First-principles data

At the DFT-PBEsol level, NiCr2Se4 (space group Fd-3m) (remark: doubtful) shows a D(E) averaged from about 0.4 eV below to about 0.4 eV above E_F of 0.546 states/eV per atom, an electron spin polarization in an energy window around E_F of 57.44 % and a maximum site-projected spin moment of 2.788 μB.

At the PET-OMat-S (machine-learned potential) level, MgSnN2 (space group P3m1) (on the lattice of MgGeN2) shows a lowest zone-center optical phonon frequency (negative if imaginary) of 99.59 cm⁻¹.

At the rev-vdW-DF2+U level, Cu2InScO4 (space group P-3m1) shows a computed band-gap energy of 0.98 eV.

According to PBE+D4, Ba2Al4AsP3 (space group P2_1) (-1.5% uniaxial strain along [100]) (remark: doubtful: the k-points may have missed a band edge, or a crossing of bands) has a CBM effective mass of 0.50 m0.

According to DFT-PBEsol, SiGe3C4 (space group P-43m) (+2% uniaxial strain along [001], other dimensions held) has a lowest zone-center optical phonon frequency (negative if imaginary) of 208.8 cm⁻¹, a ⟨ε_∞⟩ of 7.901 and a mean long-wavelength refractive index of 2.811.

According to GFN1-xTB (tight binding), GeSi4 (space group Cm) (+0.5% biaxial strain in the (100) plane) has a strain energy per atom of 0.545 meV per atom and a direction-averaged in-plane stress σ_ip (positive for tension) of 0.777 GPa.

According to DFT-PBE, CuCo2P2I2 (space group F-43m) has an E_f of -0.03 eV atom⁻¹.

At the DFT-PBEsol level, HfZrTiN3 (space group Imm2) (-0.75% biaxial strain in the (001) plane) shows a cell length a of 3.111 Å, a b of 4.406 Å, a length of lattice vector c of 9.455 Å, a ρ of 9.216 g/cm^3, a mean NN distance of 2.181 Å and a shortest Zr–neighbor distance in the first coordination shell of 2.203 Å.

According to AM05, melilite-type La2Si3N4O3 has a hole effective mass (harmonic mean over directions) of 1.473 m0.

At the DFT-PBE level, Al6C3N2 (space group R-3m) shows a cell length a of 3.275 Å, a length of lattice vector c of 40.52 Å, a ρ of 2.990 g/cm^3 and a mean NN distance of 1.913 Å. As measured, it has a = 3.248, c = 40.03 Å (X-ray diffraction) and a density of 3.076 g/cm³ (X-ray density, X-ray diffraction).

According to DFT-PBE, a sheet of Hf3S4Se2 has an electron affinity of 5.02 eV.

According to GW (G0W0@PBE), zinc-blende CdSe (space group F-43m) has a computed band-gap energy of 1.11 eV. When it is measured, the band gap is 1.7 eV (sphalerite, 300 K, direct).

At the DFT-r2SCAN level, rock-salt RbCl (space group Fm-3m) (at 1 GPa) (remark: without LO-TO splitting) shows a maximum zone-center phonon frequency (no LO-TO splitting) of 134 cm⁻¹. Experiment gives RbCl (Fm-3m) a highest zone-centre phonon of 118 cm⁻¹ (film, far-infrared transmission).

At the DFT-r2SCAN level, V3B4 (space group Immm) shows a cell length a of 2.970 Å, a b of 3.029 Å, a length of lattice vector c of 13.16 Å, a ρ of 5.500 g/cm^3, a mean NN distance of 1.952 Å and a shortest B–neighbor distance in the first coordination shell of 1.726 Å. Measurements on it find a = 2.982, b = 3.06, c = 13.225 Å (295 K, diffraction, on the paper's own axes) and a density of 5.46 g/cm³ (X-ray).

According to DFT-PBEsol, cubic CsSnI3 (-0.8% biaxial strain in the (111) plane) has a cell length a of 6.147 Å, a ρ of 4.522 g/cm^3, a mean NN distance of 3.323 Å, a shortest Cs–neighbor distance in the first coordination shell of 4.320 Å, a maximum first-shell bond length around cesium of 4.373 Å and a lattice strain perpendicular to the (111) planes of 1.044 %. When unstrained CsSnI3 (α, cubic perovskite, Pm-3m) is measured, a = 6.219 Å (high-temperature phase, stable above 426 K).

According to DFT-PBE, LiTlSnSb2 (space group P-4m2) has a cell length a of 4.673 Å, a length of lattice vector c of 8.167 Å, a ρ of 5.339 g/cm^3 and a mean NN distance of 2.999 Å.

According to r²SCAN+rVV10, NbSnS3Se (space group P3m1) has a D(E) averaged from about 0.2 eV below to about 0.2 eV above E_F of 0.359 states/eV per atom.

At the DFT-PBE level, hexagonal LaBr3 shows a ρ of 4.867 g/cm^3, a mean NN distance of 3.102 Å, a cell length a of 8.145 Å, a length of lattice vector c of 4.497 Å and a ⟨d_NN⟩ (Br site, 11-fold coordination) of 3.514 Å. In experiments on it, the density is 5.057 g/cm³ (298 K) and a = 7.97, c = 4.51 Å (Y(OH)3 type).

According to r²SCAN+D3(BJ), WZrS2Se2 (space group Pm) has a V/N of 21.3 Å³/atom.

At the rev-vdW-DF2 level, Ge2SbGaTe5 (space group P3m1) (-1.5% biaxial strain in the (0001) plane) shows a D(E) averaged from about 0.2 eV below to about 0.2 eV above E_F of 0.339 states/eV per atom.

According to HSE06@PBE, NaAgO (space group I4/mmm) has a computed band-gap energy of 2.35 eV.

According to SevenNet-l3i5 (machine-learned potential), Hf2ZrTiSe8 (space group I-4) has a lowest zone-center optical phonon frequency (negative if imaginary) of -36.01 cm⁻¹.

At the GFN1-xTB (tight binding) level, GeSi2N4 (space group R3m) shows a V/N of 9.4 Å³/atom.

At the HSE06@PBE level, CsRbPtI6 (space group F-43m) (-2.4% biaxial strain in the (111) plane) shows a computed band-gap energy of 1.09 eV.